Q: What does r2SCAN give for orthorhombic Ag3 Al2 Au3 Ga1 Y3 (Imm2, orthorhombic) ([001] axis strained uniaxially by +3.6%)?
A: The atomic volume is 20 Å3/atom.

Q: What does HISS give for monoclinic Fe1 Ni4 Pt1 (P2/m, monoclinic)?
A: The atomic volume is 13 Å3/atom.

Task: estimate the r²SCAN+D3(BJ) result for hexagonal Mo1 N1 (P63/mmc, hexagonal) ([0001] axis strained uniaxially by -0.5%).
Answer: atomic volume 10 Å3/atom
In experiments on unstrained Mo1 N1 (P63mc), the volume is 10.01 Å³/atom (diffraction).

Q: What does HSE03 give for rhombohedral F6 Fr1 Pt1 (R-3m, rhombohedral) (remark: doubtful: the cell isn't fully relaxed)?
A: The atomic volume is 20 Å3/atom.

Q: What does HSE12 give for Ba2SrMn2O8 (R-3m) (+1.5% biaxial strain in the (0001) plane)?
A: The atomic volume is 15 Å3/atom.

Q: What does HSE06 give for NiGe (P213)?
A: The atomic volume is 13 Å3/atom.
Experimentally, NiGe (Pnma) has a volume of 13.40 Å³/atom (diffraction).

Task: estimate the r²SCAN+D3(BJ) result for orthorhombic As1 O1 S2 Sb1 (Cmc21, orthorhombic).
Answer: atomic volume 21 Å3/atom

Q: What does HSE12 give for orthorhombic Ag4 In3 La2 Zn1 (Amm2, orthorhombic)?
A: The atomic volume is 24 Å3/atom.

Q: What does r2SCAN give for AgGeBi (P3m1) (remark: doubtful: the cell's symmetry or starting geometry may have kept it from a lower structure)?
A: The atomic volume is 24 Å3/atom.

Q: What does r²SCAN-L give for cubic C1 Hf1 N3 Ti3 (Pm-3m, cubic)?
A: The atomic volume is 10 Å3/atom.

Task: estimate the WC result for In4AlPSb4 (R3m).
Answer: atomic volume 32 Å3/atom

Q: What does r²SCAN+SOC give for Pd2AgCu3 (P4/mmm)?
A: The atomic volume is 14 Å3/atom.

Task: estimate the PET-MAD-S 1.6 (machine-learned potential) result for orthorhombic Si6 Ti1 V1 W1 (Fmm2, orthorhombic).
Answer: atomic volume 13 Å3/atom

Task: estimate the HSE06 result for ScMoN3 (Ama2) (+3% biaxial strain in the (100) plane).
Answer: atomic volume 13 Å3/atom

Task: estimate the r2SCAN result for K2AgRhF6 (Fm-3m).
Answer: atomic volume 16 Å3/atom

Q: What does PET-MAD-S 1.6 (machine-learned potential) give for BaSe3 (P-421m) (+3.6% uniaxial strain along [100])?
A: The atomic volume is 29 Å3/atom.
Measurements on unstrained BaSe3 (P-421m) find a volume of 28.15 Å³/atom (diffraction).

Q: What does PBEsol give for tetragonal Al2 In1 Ni3 (P4/mmm, tetragonal)?
A: The atomic volume is 13 Å3/atom.

Q: What does LDA give for α-nitrogen (N) (at 2 GPa)?
A: The atomic volume is 15 Å3/atom.

Task: estimate the PET-OMat-S (machine-learned potential) result for hexagonal As1 P1 Rb2 Zn2 (P-6m2, hexagonal).
Answer: atomic volume 28 Å3/atom

Q: What does BEEF-vdW give for monoclinic Cu3 In1 S2 (C2/m, monoclinic)?
A: The atomic volume is 19 Å3/atom.

Task: estimate the HSEsol result for monoclinic Al7 In1 N5 P3 (Pm, monoclinic).
Answer: atomic volume 14 Å3/atom

Q: What does r2SCAN give for MgZn2N2 (P-3m1)?
A: The atomic volume is 11 Å3/atom.

Task: estimate the r²SCAN+rVV10 result for cubic Pt1 Sb2 (Fm-3m, cubic).
Answer: atomic volume 24 Å3/atom
Experimentally, Pt1 Sb2 (Pa-3) has a volume of 22.28 Å³/atom (diffraction).

Task: estimate the r²SCAN+rVV10 result for rhombohedral Ge1 Pb4 S4 Se1 (R3m, rhombohedral).
Answer: atomic volume 25 Å3/atom